First-principles data

r2SCAN run on CaNb2O4 [Pbcm, #57] finished: volume = 13 Å³ per atom [lab value: volume = 12.55 Å³/atom (diffraction)]
r2SCANh run on V2SiO4 [Fd-3m] finished: volume = 10 Å³ per atom
r2SCAN+U run on SrMn3O4 [P63mc, #186] finished: volume = 15 Å³ per atom
r2SCAN run on Zr8C4N3 [C2/m, #12] finished: volume = 13 Å³ per atom
r2SCAN run on Mn11IrPd6 [Pmm2] finished: volume = 15 Å³ per atom
r2SCAN run on Nb3Cr3C [Fd-3m] finished: volume = 14 Å³ per atom
r2SCAN run on SrIn2ZrN4 [P-3m1] finished: volume = 15 Å³ per atom
r2SCAN run on Zr2Mn3Fe [Ama2] finished: volume = 16 Å³ per atom